Calculated properties

With r2SCAN meta-GGA, we obtain for the (100) surface of monoclinic Sn2AuPtLa in P21/m, #11 a work function of 4.16 eV. With r2SCAN meta-GGA, we obtain for monoclinic NiBa2Ge2 in P21/m, #11 a largest atomic moment of 0.27 μB, a magnetisation of 0.00 T, a size of the spin polarisation at Fermi level of 0.00 % and a lead of parallel spins over the best other order of -9 meV per magnetic atom. With r2SCAN+rVV10, we obtain for tetragonal Mo7Ta2S2 in I4/mmm, #139 a density of 10.28 g/cm³, an energy above competing phases of 113 meV/atom, a cohesive energy of 6.20 eV/atom and a states at Fermi level of 0.53 per eV per atom. With r2SCAN meta-GGA, we obtain for orthorhombic BaB4C2N2 in Cmce, #64 a density of 3.13 g/cm³, an energy above competing phases of 9 meV/atom and a cohesive energy of 6.53 eV/atom. With G0W0@r2SCAN (with r2SCAN's spin-orbit coupling added), we obtain for monoclinic AlGaZn4As2Se4 in C2, #5 a computed least direct gap by G0W0 with spin-orbit coupling of 2.38 eV and a computed excess of the least direct gap over the band gap by G0W0 with spin-orbit coupling of 0.00 eV. With DFT-LDA, we obtain for orthorhombic Y8SrSi9 in Cmcm, #63 a net magnetic moment of 0.00 μB/atom. With HSE06 hybrid DFT, we obtain for rhombohedral LaRbO2 in R-3m, #166 a computed band gap of 4.85 eV. With r2SCANh, we obtain for cubic HgK2Se in Fm-3m, #225 a net magnetic moment of 0.00 μB/atom. With r2SCAN meta-GGA, we obtain for rhombohedral SrCa2OHF5 in R-3m, #166 a density of 3.40 g/cm³, an energy above competing phases of 28 meV/atom and a cohesive energy of 5.20 eV/atom. Calculations on tetragonal Al12Ru7Ni6Te in P-4m2, #115 with r2SCAN meta-GGA yield a density of 7.09 g/cm³, an energy above competing phases of 75 meV/atom, a cohesive energy of 5.18 eV/atom and a states at Fermi level of 0.38 per eV per atom. Calculations on monoclinic PdSeS in P21, #4 with HSE06 with spin-orbit coupling yield an excess of the least direct gap over the band gap by HSE06 with spin-orbit coupling of 0.27 eV and a narrowing of HSE06's band gap by spin-orbit coupling of 0.02 eV. In experiments on Bi2O3 (P-421c), the volume is 16.91 Å³/atom (diffraction). Calculations on cubic bismuth sesquioxide (Bi2O3) in Fd-3m, #227 (non-spin-polarized) with HSE06 hybrid DFT yield a volume of 18.6 Å³/atom. With r2SCANh, we obtain for Cu6Cd6Al5GeS18 in P1 a computed band gap of 1.59 eV. With HSE06 hybrid DFT, we obtain for triclinic NaSiBO4 in P1, #1 a computed band gap of 7.44 eV. With r2SCANh, we obtain for Sn2SiO4 in Cc a formation energy of -1.96 eV/atom. Calculations on double perovskite CdBa2TeO6 with r2SCAN meta-GGA (remark: no self-trapped carrier was found) yield an electron self-trapping energy of 0.00 eV. Calculations on the (010) surface of monoclinic Bi2Pd2Ba in P21/m, #11 with r2SCAN+rVV10 yield a work function of 3.82 eV. Calculations on tetragonal Ru3Ta2La in P4/mmm, #123 with r2SCAN meta-GGA yield a density of 12.46 g/cm³, an energy above competing phases of 47 meV/atom, a cohesive energy of 6.80 eV/atom and a states at Fermi level of 0.61 per eV per atom. Calculations on the (01-12) surface of rhombohedral Be17W2 in R-3m, #166 with r2SCAN+rVV10 yield a surface energy of 2.84 J/m2. Measurements on BeTe (zinc blende, F-43m) find a band gap of 2.8 eV (300 K, indirect, optical reflection). Calculations on NiAs-type BeTe in P63/mmc with HSE06 hybrid DFT yield a computed band gap of 0.00 eV. In experiments on RhBiS (P213), the density is 9.88 g/cm³ (pyrite-type derivative, 298 K, X-ray density). With r2SCAN+rVV10, we obtain for cubic RhBiS in P213, #198 a density of 9.79 g/cm³, an energy above competing phases of -76 meV/atom and a cohesive energy of 4.34 eV/atom. With r2SCAN meta-GGA, we obtain for rhombohedral Al4HfC4 in R-3m, #166 a volume of 11.7 Å³/atom. With r2SCAN meta-GGA, we obtain for Zr2AgH3 in P4/nmm a shear modulus of 33 GPa and a Young's modulus of 91 GPa. Calculations on monoclinic InScY2N4 in P2/c, #13 with r2SCAN meta-GGA yield a volume of 13.3 Å³/atom. With r2SCAN meta-GGA, we obtain for the (111) surface of orthorhombic W5Sc2B7 in Cmcm, #63 a work function of 4.34 eV. With r2SCAN meta-GGA, we obtain for orthorhombic ZrScC in Pmmn, #59 a bulk modulus of 110 GPa. Calculations on HfZr3C3 in Pm-3m with r2SCAN meta-GGA yield a net magnetic moment of 0.00 μB/atom. With r2SCAN+rVV10, we obtain for In2Mo3O12 in R-3c a density of 3.56 g/cm³, an energy above competing phases of 11 meV/atom and a cohesive energy of 5.41 eV/atom. With r2SCAN meta-GGA, we obtain for monoclinic V5Si12 in C2, #5 a volume of 13.5 Å³/atom. Calculations on trigonal Ga2Ni9Fe in P-3m1, #164 with r2SCAN meta-GGA yield a shear modulus of 100 GPa and a Young's modulus of 258 GPa. With r2SCAN meta-GGA, we obtain for the (100) surface of cubic MgLu2O4 in Fd-3m, #227 an ionization energy of 4.97 eV. With HSE06 hybrid DFT, we obtain for monoclinic GaMnO3 in P21, #4 a largest atomic moment of 3.31 μB, a magnetisation of 0.22 T and a lead of parallel spins over the best other order of -8 meV per magnetic atom.